Computed values

formula  space group  case  functional  volume [Å³ per atom]  observed
La2PtI2  P-3m1  -  PBE  39  -
Rb3Au7  Cmmm  -  HSEsol  27  volume 26.86 Å³/atom (diffraction)
huntite-type LuAl3(BO3)4  -  -  r2SCAN  9  -
NiCr2SiO6  P-1  -  PBEsol  10  -
CeMg3Al5  Imma  -  PBE  20  -
CoSO4·H2O  C2/c  -  r²SCAN+U  10  volume 9.86 Å³/atom (diffraction)
BaOs2O6  P-31m  -  r2SCAN  15  -
titanium phosphide  P63/mmc  -  PBE  16  -
magnesium hexafluorosilicate  R-3  -  r²SCAN0  11  -
CsBi2BS5  C2/m  NM calculation  r²SCAN+rVV10  27  -
Fe(OH)Cl  Cmc21  -  r2SCAN  13  -
CsV3Bi4Te  P6/mmm  -  r2SCAN  31  -
K3IrO2  P42/mnm  -  r2SCAN  23  -
La2ZnO2Cl4  P-4m2  -  r2SCAN  21  -
Sr2Fe2O5  I-42m  -  r²SCAN+U  14  Sr2Fe2O5 (Ima2): volume 13.57 Å³/atom (diffraction)
SrCl2·2H2O  C2/c  -  r²SCAN+D3  13  volume 13.23 Å³/atom (2 K, diffraction)
BaFe2(CN)4  P1  -  r²SCAN+rVV10  16  -
V2BrCl3  Pmmn  -  r²SCAN+rVV10  22  -
Li2Sn5  P4/mbm  -  r2SCAN  24  volume 23.56 Å³/atom (diffraction)
skutterudite-type NiSb3  -  -  r2SCAN  24  -
Rb2Ac2ZnTe5  Cmcm  -  r²SCAN+rVV10  41  -
KPt2O4  I41/a  -  PBEsol  15  -
ZrMnSbN  P4/nmm  -  r²SCAN+rVV10  18  -
Ba2PbWO6  R-3  -  HSEsol  16  -
CaCrSiO4  C2/c  -  r2SCAN  12  -
6R-lead iodide  R-3m  -  r²SCAN+rVV10  43  volume 41.84 Å³/atom (diffraction)
Pd3Pb2Se2  R-3m  -  r2SCAN  22  -
calcium azide  I422  -  r2SCAN  13  -
Sc3OsAl3Si2  P-62m  -  r2SCAN  17  -
Pb2SnF6  P21  -  PBEsol  17  -
Rb2Zn3S4  Ibam  -  r²SCAN+rVV10  23  -
Li2Mn(OH)6  P31c  -  r²SCAN+rVV10  7  -